Simulation summary

Se4SnV (space group P2/m), under uniaxial strain of +3.6% in the [001] direction by PBE+D3(BJ) → volume per atom 23 Å³/atom
C2NbSi (space group P63mc) by DFT-PBE → volume per atom 12 Å³/atom
TaNbP2 (space group Imm2) by SevenNet-l3i5 (machine-learned potential) → volume per atom 16 Å³/atom
TaW3 (space group Pm-3n), (110) plane strained biaxially by -2% by EAM (force field) → volume per atom 16 Å³/atom
AlGa2N3 (space group P3m1) by SevenNet-l3i5+D3(BJ) (machine-learned potential) → volume per atom 11 Å³/atom
Co2O6PbZr (space group P4/mmm) by SevenNet-0 (machine-learned potential) → volume per atom 11 Å³/atom
monoclinic HfO2 (space group P21/c), +1.6% uniaxial strain along [010] by DFT-PBE → volume per atom 12 Å³/atom; vs experiment: unstrained HfO2 (P21/c): volume = 11.53 Å³/atom (diffraction)
GeSbScTe4 (space group I-4m2) by RPBE → volume per atom 32 Å³/atom